With HSE06, as a correction to r2SCAN, we obtain for a (100)-oriented xenotime-type scandium orthoarsenate surface an electron affinity by HSE06 of 3.16 eV and an ionisation energy by HSE06 of 9.25 eV.
With r2SCAN, we obtain for WZnAl2 [I4/mmm] a formation energy of -0.2 eV/atom.
Calculations on a (40-1)-oriented La2Co surface [C2/m] (NM calculation) with r2SCAN yield a surface energy of 0.6 J/m2.
Calculations on a (311)-oriented normal spinel magnesium thioindate surface with RPBE yield an adsorption energy of H by RPBE of -0.79 eV.
With r2SCAN, we obtain for rhombohedral PrZnPO a density of 5.80 g/cm³ and an energy above competing phases of -100 meV/atom.
Calculations on LaCrTeO6 [P-31c] with r2SCAN+U yield a density of 5.70 g/cm³ and an energy above competing phases of -32 meV/atom.
Calculations on SrNb8O14 [Pbam] with PBEsol yield a formation energy of -2.6 eV/atom.
Calculations on Ga2Se3 [R-3m] with r2SCAN+D4 yield a bulk modulus of 39 GPa. When Ga2Se3 (Cc) is measured, the bulk modulus is 51 GPa (powder, high-pressure X-ray diffraction).
With r2SCAN, we obtain for rock-salt titanium monoboride (NM calculation) a density of 4.20 g/cm³, a cohesive energy of 5.81 eV/atom and a states at Fermi level of 0.565 per eV per atom. As measured, TiB (Pnma) has a density of 4.57 g/cm³ and a cohesive energy of 279 kcal/mol (298 K).
With r2SCAN+rVV10, we obtain for the (332) surface of Th2Ag [I4/mcm] a surface energy of 1.4 J/m2.
With the study of adsorption in HSE06 (starting from r2SCAN's structures), we obtain for the (211) surface of BaCu3S3 [Pm-3n] an adsorption energy of H by HSE06 of -0.38 eV.
With B3LYP, we obtain for Mg7Zn16PbAs16 [C2/m] a density of 5.29 g/cm³ and an energy above competing phases of 53 meV/atom.
With the study of a defect (r2SCAN, against HSE06's band edges), we obtain for the As interstitial in antifluorite magnesium methanide a defect's formation energy in mid-gap, under the growth that favours it of 5.61 eV and an interstitial's formation energy in mid-gap, from its element of 3.63 eV.
With r2SCAN, we obtain for CaMg2N2 [P-3m1] an elongation of the equilibrium shape of 1, a flatness of the equilibrium shape of 1.18, a share of the equilibrium shape on its main form of face of 78 %, a mean surface energy of the equilibrium shape of 1.02 J/m², a formation energy of a 5 nm particle of -0.861 eV per atom and a sphericity of the equilibrium shape of 0.843.
Calculations on ZrGe2O6 [P4_2/mnm] (NM calculation) with r2SCAN yield a density of 5.83 g/cm³ and a cohesive energy of 5.71 eV/atom.
Calculations on GdCo2Ni2B [Cmmm] with r2SCAN yield a magnetic moment of 0.8 μB/atom.